Calculated properties

PBEsol + SOC run on BiY2Sb (space group R-3m, rhombohedral) finished: a-axis plasma energy = 2.7 eV, plasma frequency ωp along c = 2.7 eV
DFT-r2SCAN run on NiMgSi2 (space group P2_1/m, monoclinic) finished: intraband plasma frequency Ωp = 5.4 eV, ⟨v_F²⟩^(1/2) = 0.77 ×10⁶ m/s, Allen–Dynes logarithmically averaged phonon energy = 22 meV, λ-weighted rms phonon frequency √⟨ω²⟩ = 29 meV, Eliashberg function moment 2∫ω α²F(ω) dω = 290 meV², phonon energy at which the cumulative electron-phonon coupling λ(ω) reaches half its total = 22 meV
DFT-r2SCAN run on W7Ta (space group P4/mmm, tetragonal) finished: intraband plasma frequency Ωp = 6.3 eV, ⟨v_F²⟩^(1/2) = 0.89 ×10⁶ m/s, Allen–Dynes logarithmically averaged phonon energy = 19 meV, λ-weighted rms phonon frequency √⟨ω²⟩ = 20 meV, Eliashberg function moment 2∫ω α²F(ω) dω = 74 meV², phonon energy at which the cumulative electron-phonon coupling λ(ω) reaches half its total = 20 meV
PBEsol + SOC run on Bi3Sr (space group Pm-3m, cubic) finished: intraband plasma frequency Ωp = 5.2 eV, ⟨v_F²⟩^(1/2) = 0.78 ×10⁶ m/s, Allen–Dynes logarithmically averaged phonon energy = 5.5 meV, λ-weighted rms phonon frequency √⟨ω²⟩ = 6.4 meV, Eliashberg function moment 2∫ω α²F(ω) dω = 42 meV², phonon energy at which the cumulative electron-phonon coupling λ(ω) reaches half its total = 5.5 meV
DFT-r2SCAN run on Ni2SrP4 (space group Fddd, orthorhombic) finished: intraband plasma frequency Ωp = 2.9 eV, ⟨v_F²⟩^(1/2) = 0.40 ×10⁶ m/s, Allen–Dynes logarithmically averaged phonon energy = 20 meV, λ-weighted rms phonon frequency √⟨ω²⟩ = 28 meV, Eliashberg function moment 2∫ω α²F(ω) dω = 240 meV², phonon energy at which the cumulative electron-phonon coupling λ(ω) reaches half its total = 19 meV
DFT-r2SCAN run on Ni2La2GeAs (space group P-6m2, hexagonal) finished: intraband plasma frequency Ωp = 2.9 eV, ⟨v_F²⟩^(1/2) = 0.38 ×10⁶ m/s, Allen–Dynes logarithmically averaged phonon energy = 13 meV, λ-weighted rms phonon frequency √⟨ω²⟩ = 16 meV, Eliashberg function moment 2∫ω α²F(ω) dω = 87 meV², phonon energy at which the cumulative electron-phonon coupling λ(ω) reaches half its total = 14 meV
DFT-PBEsol run on dhcp Co (space group P63/mmc) finished: plasma frequency of the majority-spin carriers = 5.0 eV, majority-spin DOS at EF = 0.15 per eV per atom, majority-spin electron–phonon coupling constant λ = 0.068, transport EPC parameter in the majority spin channel = 0.063, plasma frequency of the minority-spin carriers = 3.7 eV, minority-spin DOS at EF = 0.69 per eV per atom
DFT-r2SCAN run on AlCuNi2 (space group P4/mmm, tetragonal) finished: intraband plasma frequency Ωp = 4.1 eV, ⟨v_F²⟩^(1/2) = 0.58 ×10⁶ m/s, Allen–Dynes logarithmically averaged phonon energy = 20 meV, λ-weighted rms phonon frequency √⟨ω²⟩ = 24 meV, Eliashberg function moment 2∫ω α²F(ω) dω = 64 meV², phonon energy at which the cumulative electron-phonon coupling λ(ω) reaches half its total = 20 meV
PBEsol + SOC run on Nb4GaSnC2 (space group P-6m2) finished: intraband plasma frequency Ωp = 4.7 eV, ⟨v_F²⟩^(1/2) = 0.52 ×10⁶ m/s, N(EF) for both spins = 0.46 per eV per atom, electron-phonon interaction constant λel-ph = 0.48, transport electron-phonon coupling constant = 0.50, phonon energy at 50% of the integrated transport EPC strength λtr = 22 meV
PBEsol + SOC run on Sn7Ir5 (space group I4mm, tetragonal) finished: a-axis plasma energy = 2.5 eV, plasma frequency ωp along c = 2.2 eV
DFT-r2SCAN run on Zn5Pd4Rh (space group P4/mmm, tetragonal) finished: intraband plasma frequency Ωp = 5.8 eV, ⟨v_F²⟩^(1/2) = 0.84 ×10⁶ m/s, N(EF) for both spins = 0.25 per eV per atom, electron-phonon interaction constant λel-ph = 0.20, transport electron-phonon coupling constant = 0.20, phonon energy at 50% of the integrated transport EPC strength λtr = 12 meV
DFT-r2SCAN run on GaPt2Ca2 (space group C2/c, monoclinic) finished: intraband plasma frequency Ωp = 2.5 eV, ⟨v_F²⟩^(1/2) = 0.38 ×10⁶ m/s, N(EF) for both spins = 0.35 per eV per atom, electron-phonon interaction constant λel-ph = 0.31, transport electron-phonon coupling constant = 0.29, phonon energy at 50% of the integrated transport EPC strength λtr = 13 meV
DFT-r2SCAN run on AuNiHf (space group I4mm, tetragonal) finished: a-axis plasma energy = 4.7 eV, plasma frequency ωp along c = 3.7 eV
DFT-r2SCAN run on Sc5Ni4Ga (space group P4/mmm) finished: intraband plasma frequency Ωp = 5.2 eV, ⟨v_F²⟩^(1/2) = 0.52 ×10⁶ m/s, N(EF) for both spins = 0.63 per eV per atom, electron-phonon interaction constant λel-ph = 0.35, transport electron-phonon coupling constant = 0.40, phonon energy at 50% of the integrated transport EPC strength λtr = 12 meV
PBEsol + SOC run on CuIr2La2 (space group Immm, orthorhombic) finished: a-axis plasma energy = 4.2 eV, b-axis plasma energy = 2.9 eV, plasma frequency ωp along c = 4.2 eV
DFT-r2SCAN run on NbZrP (space group Pnma, orthorhombic) finished: a-axis plasma energy = 3.4 eV, b-axis plasma energy = 3.0 eV, plasma frequency ωp along c = 3.4 eV
DFT-r2SCAN run on AlAg3Y4 (space group P4/mmm, tetragonal) finished: a-axis plasma energy = 4.0 eV, plasma frequency ωp along c = 3.2 eV
DFT-r2SCAN run on ordered Ta0.5Nb0.5Pt (space group Cmmm, orthorhombic) finished: intraband plasma frequency Ωp = 6.5 eV, ⟨v_F²⟩^(1/2) = 0.70 ×10⁶ m/s, N(EF) for both spins = 0.53 per eV per atom, electron-phonon interaction constant λel-ph = 0.33, transport electron-phonon coupling constant = 0.38, phonon energy at 50% of the integrated transport EPC strength λtr = 17 meV
DFT-r2SCAN run on Ti5Ge3 (space group P6_3/mcm, hexagonal) finished: a-axis plasma energy = 2.1 eV, plasma frequency ωp along c = 2.9 eV
DFT-r2SCAN run on C15 Laves phase V2Ta finished: intraband plasma frequency Ωp = 3.2 eV, ⟨v_F²⟩^(1/2) = 0.16 ×10⁶ m/s, Allen–Dynes logarithmically averaged phonon energy = 17 meV, λ-weighted rms phonon frequency √⟨ω²⟩ = 22 meV, Eliashberg function moment 2∫ω α²F(ω) dω = 550 meV², phonon energy at which the cumulative electron-phonon coupling λ(ω) reaches half its total = 21 meV
DFT-r2SCAN run on SnPd2Y (space group Fm-3m, cubic) finished: intraband plasma frequency Ωp = 4.6 eV, ⟨v_F²⟩^(1/2) = 0.58 ×10⁶ m/s, N(EF) for both spins = 0.45 per eV per atom, electron-phonon interaction constant λel-ph = 1.91, transport electron-phonon coupling constant = 2.13, phonon energy at 50% of the integrated transport EPC strength λtr = 3.2 meV; vs experiment: electron–phonon coupling constant = 0.7 (polycrystal, by McMillan's formula, inverted McMillan formula from Tc and the Debye temperature)
DFT-r2SCAN run on Zr5Sb3As (space group P6_3/mcm, hexagonal) finished: intraband plasma frequency Ωp = 3.2 eV, ⟨v_F²⟩^(1/2) = 0.35 ×10⁶ m/s, Allen–Dynes logarithmically averaged phonon energy = 15 meV, λ-weighted rms phonon frequency √⟨ω²⟩ = 17 meV, Eliashberg function moment 2∫ω α²F(ω) dω = 220 meV², phonon energy at which the cumulative electron-phonon coupling λ(ω) reaches half its total = 15 meV
DFT-r2SCAN run on Ti4C3O (space group R-3m) finished: a-axis plasma energy = 4.3 eV, plasma frequency ωp along c = 2.5 eV
DFT-r2SCAN run on Cu4KS3 (space group P4/mmm, tetragonal) finished: intraband plasma frequency Ωp = 2.2 eV, ⟨v_F²⟩^(1/2) = 0.28 ×10⁶ m/s, N(EF) for both spins = 0.42 per eV per atom, electron-phonon interaction constant λel-ph = 0.27, transport electron-phonon coupling constant = 0.33, phonon energy at 50% of the integrated transport EPC strength λtr = 10 meV